Computed values

| formula | symmetry | case | method | result | experiment |
|---|---|---|---|---|---|
| Fe₃Pt | P6₃/mmc, No. 194 | - | G0W0 from PBEsol | G0W0/PBEsol hot-electron lifetime at 2 eV 1.8 fs; hot-electron inelastic scattering length at 2 eV by G0W0 starting from PBEsol 0.6 nm; hot-electron inelastic scattering length at 5 eV by G0W0 starting from PBEsol 0.8 nm; G0W0/PBEsol hot-hole lifetime at 2 eV 2.4 fs; hole IMFP at 2 eV from PBEsol-based G0W0 0.5 nm; IMFP of majority-spin electrons relative to minority-spin electrons at 2 eV (single-shot GW, PBEsol orbitals) 35.5 | - |
| ScBC | Cmcm, No. 63 | (111) surface plane | DFT (r2SCAN) | surface energy γ 1.3 J m⁻² | - |
| AgCuInGaTe4 | I-4 | temperature: 300, mass of: Cu, mass: 107.9 | Boltzmann equation in r2SCAN, with Cu's mass set to 107.9 | Tr(κph)/3 at T = 300 K from the phonon Boltzmann equation at the r2SCAN level, with one atomic species assigned a different mass 3.35 W/m·K; maximum directional κL at 300 K from the r2SCAN phonon Boltzmann transport equation with one element's mass modified 3.43 W/m·K; κ_lat along the lowest-conductivity axis (T = 300 K, BTE, r²SCAN, mass of one atomic species changed) 3.20 W/m·K; κL,max/κL,min at 300 K (r²SCAN, BTE, mass of one element modified) 1.07; isotopically pure average lattice thermal conductivity at 300 K (r2SCAN, BTE, one element's mass changed) 3.37 W/m·K; average phonon linewidth-to-frequency ratio at 300 K from the r2SCAN Boltzmann transport equation with the mass of one element modified 2.56 % | - |
| P4Se5 | P21 | - | r2SCAN+rVV10 | cell volume per atom 27 Å^3/atom | P4Se5 (Pna21): volume = 26.48 Å³/atom (diffraction) |
| ScSbS₃ | P2₁/m, No. 11 | - | r2SCAN+rVV10 | Λ50 at 300 K (phonon BTE, r2SCAN) 64.3 nm; Γ_4ph/Γ_total of heat-carrying phonons at 300 K (r2SCAN, BTE) 4.3 % | - |
| Ni₂PtGa | P4/mmm, No. 123 | (110) surface plane | DFT (r2SCAN) | surface energy γ 1.8 J m⁻² | - |
| ZrSeS | P21/m | wavelength: 780, thickness: 2000, diameter: 20, bias: 3, gap: HSE06, bands: semilocal | AMSET (on r2SCAN's bands) | electron drift mobility in the photodiode 28.7 cm² V⁻¹ s⁻¹; μp in the photodiode 22.7 cm² V⁻¹ s⁻¹ | - |
| TaRu₂ | Pnma, No. 62 | gap: HSE06 | Meep, on r2SCAN+rVV10 | two-pitch best-focus delta of the mask 11.1 nm; dense-line contrast of the mask 90.9 % | - |